Within r2SCAN, V5Ge3 [P6_3/mcm, no. 193] is found to have a net magnetization of 0.20 μ_B/atom. The (11-20) surface of HfZnGa [P-6m2] was studied in PBEsol, where its specific surface energy equals 1.68 J/m2. Cu2Ag7 [I4/mmm, no. 139] was studied in r2SCAN, where its formation energy per atom equals 0.04 eV per atom. Within r2SCAN, CrMoO4 [Cmmm, no. 65] is found to have a formation energy per atom of -2.25 eV per atom. KCo2N2 [I4/mcm, no. 140] (start: r²SCAN) was studied in G0W0 from r2SCAN, where its excited-electron lifetime at 2 eV from one-shot GW equals 5.0 fs, its electron λ_inel (2 eV, G₀W₀) equals 1.4 nm, its G0W0 hole lifetime at 2 eV equals 5.5 fs, its inelastic scattering length of holes at 2 eV in the G0W0 approximation equals 0.6 nm and its electron λ_inel (5 eV, G₀W₀) equals 1.3 nm. Within HSE06, AgInSnS4 [P4122] (carriers: both) is found to have a HSE06 minimum same-k energy spacing from the lowest conduction band to the next near the conduction band minimum (up to 5 eV) of 0.39 eV, a minimum effective mass of holes over all directions at the HSE06 level of 0.87 mₑ, a m_h* in the heaviest direction (HSE06) of 0.91 mₑ, an assured DOS mass m_d* for holes from HSE06 of 2.08 mₑ, a N_v*K* for holes (HSE06) of 10.1 and an assured valence-band Fermi surface complexity factor N_v*K* from HSE06 of 4.0. Within r2SCAN, YSc3O6 [Ia-3, no. 206] is found to have a computed Kane energy E_P of the lowest direct interband transition of 0.00 eV. LiGaO2 [Pna2_1, no. 33] was studied in r2SCAN, where its optical permittivity ε_opt equals 3.11, its minimum optical phonon frequency at q = 0 equals 127 cm⁻¹ and its highest zone-centre phonon wavenumber with the longitudinal-optical (LO) correction equals 777 cm⁻¹. In the lab, LiGaO2 (Pna21) shows an electronic permittivity of 3.02 (along c, by spectroscopic ellipsometry).